PBEsol predicts that MnPd$_2$ [No. 62] ((001) biaxial strain, ε$_∥$ = +2%, ε$_⊥$ = 0) has a net spin moment of 0.00 μ_B/atom. PET-OMat-S (machine-learned potential) predicts that Cu3Se2 [P4mm] has an E$_{form}$ of -0.09 eV/atom. In experiments on Cu3Se2 (P-421m), the formation enthalpy is -98.9 kJ/mol (powder, 298.15 K, calorimetry). PBEsol predicts that Sn3SiO8 [C2/m] (+1% biaxial strain in the (001) plane, other dimensions held) has an electron band mass of 0.20 m₀. PBEsol predicts that O3-NaVS2 [R-3m] (remark: not the ground state; without LO-TO splitting) has a top zone-centre optical mode of 313 cm^-1. PBEsol predicts that MoSiC$_2$ [No. 160] has a softest optical mode frequency at q = 0 (negative if unstable) of 135.2 cm^-1. MACE-MPA-0 (machine-learned potential) gives MgZn$_2$O$_3$ [No. 12] a V/N of 10.0 Å³/atom. PET-OMAD-S (machine-learned potential) gives hexagonal tungsten carbide [No. 187] an E$_{form}$ of -0.24 eV/atom. Experimentally, it has a formation enthalpy of -41 kJ/mol (hexagonal). PBEsol predicts that RuFeAl$_2$ [No. 123] (4 GPa) (remark: doubtful) has a largest single-site spin moment (m$_{max}$) of 0.813 μ_B. PBEsol predicts that Nb$_4$Se$_3$ [No. 166] has a theoretical density of 8.068 g/cm³, a mean nearest-neighbour distance of 2.645 angstrom, a length of lattice vector a of 3.274 angstrom, a cell length c of 40.48 angstrom and a ⟨d⟩ from the Nb site to its 6 NNs of 2.697 angstrom. PET-MAD-S 1.6+D3(BJ) (machine-learned potential) gives WMo3S6Se2 [Pmm2] an E$_{form}$ of -0.97 eV/atom. PBE gives CoMo2 [Fmmm] a density of states within about 0.2 eV of the Fermi energy of 0.574 states/eV per atom and an avg. Fermi velocity v$_F$ of 4.933 10⁵ m/s. WC gives TaNbMo$_2$ [No. 35] a density of states within about 0.2 eV of the Fermi energy of 0.640 states/eV per atom and an avg. Fermi velocity v$_F$ of 6.198 10⁵ m/s. r²SCAN predicts that Si9Ge3N16 [P1] has a static dielectric constant κ of 8.0. PBE gives La$_2$Sc$_2$SnSi [No. 107] (-0.5% equibiaxial strain in (001)) a V/N of 27.6 Å³/atom. PBE predicts that VTa$_2$Si$_6$ [No. 69] has a V/N of 14.3 Å³/atom. LDA predicts that NbSbBr [No. 156] has a density of states within about 0.2 eV of the Fermi energy of 0.665 states/eV per atom and an avg. Fermi velocity v$_F$ of 3.608 10⁵ m/s. MACE-MPA-0 (machine-learned potential) gives YIn$_3$N$_4$ [No. 65] (+0.75% equibiaxial strain in (100)) an E$_{strain}$ of 1.465 meV per atom and a mean in-plane stress (negative in compression) of 2.304 GPa. HSE03 predicts that Pb2ZrTiO6 [R3m] (-0.5% biaxial strain in the (0001) plane) has a theoretical E$_g$^dir of 4.045 eV. HSE06 predicts that Ti$_2$CO$_2$ [No. 119] has a theoretical E$_g$ of 1.88 eV. BLYP gives fcc nickel a net spin moment of 0.63 μ_B/atom. When it is measured, the saturation moment per atom is 0.61 μB (fcc, 0 K). r2SCAN+SOC predicts that a 2D sheet of HfZrSe$_{10}$ (under an in-plane biaxial strain of +1%) has a theoretical E$_g$^dir of 0.165 eV. PET-OMAD-S (machine-learned potential) predicts that Li$_2$BiSbO$_6$ [No. 146] (+0.8% equibiaxial strain in (0001)) has an E$_{strain}$ of 1.201 meV per atom and a mean in-plane stress (negative in compression) of 2.048 GPa. PBEsol predicts that MnNi [R-3m] (on the lattice of RuNi) has a mean nearest-neighbour distance of 2.557 angstrom and a ⟨d⟩ from the Mn site to its 12 NNs of 2.572 angstrom. r²SCAN gives cubic perovskite CsCdF3 [Pm-3m] a theoretical E$_g$ of 4.08 eV.